{"compound": "Cu2InScO4", "space_group": "P2/m", "system": "on the lattice of Cu2InAlO4", "method": "HSE06 hybrid DFT", "computed energy band gap [eV]": 3.1}
{"compound": "D019 Fe₃Sn", "space_group": "P6₃/mmc, hexagonal", "system": "applied [112̄0]–[0001] shear of +3.6%", "method": "HISS", "computed energy band gap [eV]": 0.0}
{"compound": "SnZr3STe7", "space_group": "P3m1", "method": "HSE06 hybrid DFT", "computed energy band gap [eV]": 0.0}
{"compound": "tetragonal BaSr₃Cl₄F₄", "space_group": "I4mm, tetragonal", "method": "DD-r²SCANH", "computed energy band gap [eV]": 7.6}
{"compound": "ZrPd2Au", "space_group": "I4/mmm", "system": "at 5 GPa", "method": "HSE06 hybrid DFT", "computed energy band gap [eV]": 0.0}
{"compound": "tetragonal K₂MgBr₂I₂", "space_group": "I4/mmm, tetragonal", "method": "HSE06 hybrid DFT", "computed energy band gap [eV]": 4.2}
{"compound": "Hf2ZrVN4", "space_group": "P4mm", "system": "on the lattice of Hf2ZrTiN4", "method": "HISS", "computed energy band gap [eV]": 0.0}
{"compound": "orthorhombic YRuIr intermetallic", "space_group": "Imma, orthorhombic", "system": "(001) biaxial strain, ε = +1.5%", "method": "r2SCAN meta-GGA", "computed energy band gap [eV]": 0.0}
{"compound": "tetragonal HfCd intermetallic", "space_group": "P4/nmm, tetragonal", "method": "r2SCAN meta-GGA", "computed energy band gap [eV]": 0.0}
{"compound": "AlLa", "space_group": "Pm-3m", "method": "HSE03", "computed energy band gap [eV]": 0.0, "measured": "AlLa (Cmcm): band gap 0 eV (a metal, no gap)"}
{"compound": "trigonal ordered SnS₁.₅Te₀.₅", "space_group": "P3̄m1, trigonal", "system": "(0001) biaxial strain, ε = -0.5%", "method": "r²SCAN+D3(BJ)", "computed energy band gap [eV]": 0.7}
{"compound": "rhombohedral ScNaSSe", "space_group": "R3m, rhombohedral", "method": "HSE06 hybrid DFT", "computed energy band gap [eV]": 2.6}
{"compound": "Fe3Ge", "space_group": "Pm-3m", "system": "-1% uniaxial strain along [111]", "method": "BEEF-vdW", "computed energy band gap [eV]": 0.0}
{"compound": "hexagonal lithium silver ruthenium hydride (LiAgRuH₆)", "space_group": "P6̄m2, hexagonal", "system": "in the unit cell of LiInRuH₆", "method": "HSE06 hybrid DFT", "computed energy band gap [eV]": 0.0}
{"compound": "orthorhombic ordered ZnS₀.₄Se₀.₆", "space_group": "Imm2, orthorhombic", "method": "HSE12s", "computed energy band gap [eV]": 2.8, "measured": "ZnS0.4Se0.6 (alloy, F-43m): band gap 2.83 eV (film, optical transmittance)"}
{"compound": "cubic ordered Sn₀.₅Ge₀.₅", "space_group": "F4̄3m, cubic", "system": "under an applied pressure of 0.5 GPa", "method": "HSE06 hybrid DFT", "computed energy band gap [eV]": 0.0}
{"compound": "B2 CoFe", "system": "(111) biaxial strain, ε = -2%", "method": "LAK", "computed energy band gap [eV]": 0.0, "measured": "unstrained CoFe (phase not stated): band gap 0 eV (metallic, no gap)"}
{"compound": "hexagonal Ru₂Rh intermetallic", "space_group": "P6₃/mmc, hexagonal", "method": "vdW-DF-cx", "computed energy band gap [eV]": 0.0}
{"compound": "rhombohedral Lu₂C₃N₆", "space_group": "R3̄c, rhombohedral", "method": "SG4", "computed energy band gap [eV]": 4.0}
{"compound": "AlB2-type manganese diboride", "space_group": "P6/mmm, hexagonal", "system": "applied [0001]–[112̄0] shear of +1.12%", "method": "HSE06 hybrid DFT", "computed energy band gap [eV]": 0.0, "measured": "unstrained MnB2 (P6/mmm): band gap 0 eV (a metal, no gap)"}
{"compound": "Ta3Nb4", "space_group": "I4/mmm", "system": "+1.5% biaxial strain in the (110) plane", "method": "HSE06 hybrid DFT", "computed energy band gap [eV]": 0.0}
{"compound": "trigonal hafnium platinum sulfide (HfPtS₄)", "space_group": "P3̄m1, trigonal", "method": "TASK", "computed energy band gap [eV]": 1.4}
{"compound": "hexagonal titanium nickel germanide (TiNiGe)", "space_group": "P6̄m2, hexagonal", "method": "HSE06 hybrid DFT", "computed energy band gap [eV]": 0.0}
{"compound": "tetragonal rubidium cadmium bromide (Rb₂CdBr₄)", "space_group": "I4/mmm, tetragonal", "method": "GGA-PBEsol", "computed energy band gap [eV]": 2.4}
{"compound": "A-lanthanum oxide", "method": "HSE06 hybrid DFT", "computed energy band gap [eV]": 5.3, "measured": "band gap 6.0 eV (indirect, approximate)"}
{"compound": "rock salt gallium nitride", "space_group": "Fm3̄m, cubic", "system": "-1% [001] uniaxial strain", "method": "GLLB-SC", "computed energy band gap [eV]": 1.7, "measured": "unstrained GaN (2H, P63mc): band gap 3.39 eV (direct)"}
{"compound": "Rb2SeF4Br2", "space_group": "I4/mmm", "method": "SCAN0", "computed energy band gap [eV]": 3.7}
{"compound": "rhombohedral sodium zirconium bismuth telluride (NaZr₂BiTe₂)", "space_group": "R3̄m, rhombohedral", "system": "under an applied pressure of 1.5 GPa", "method": "HSE06 hybrid DFT", "computed energy band gap [eV]": 0.0}
{"compound": "monoclinic SrCa₃N₂Br₂", "space_group": "Pm, monoclinic", "method": "GGA-PBEsol", "computed energy band gap [eV]": 2.1}
{"compound": "tetragonal scandium titanium indium oxide (Sc₂TiInO)", "space_group": "P4/mmm, tetragonal", "method": "HSE06 hybrid DFT", "computed energy band gap [eV]": 0.0}
{"compound": "AlB2P2As", "space_group": "Imm2", "system": "at 5 GPa", "method": "r2SCAN meta-GGA", "computed energy band gap [eV]": 0.4}
{"compound": "RbScS2", "space_group": "P63/mmc", "method": "r²SCANh", "computed energy band gap [eV]": 2.8}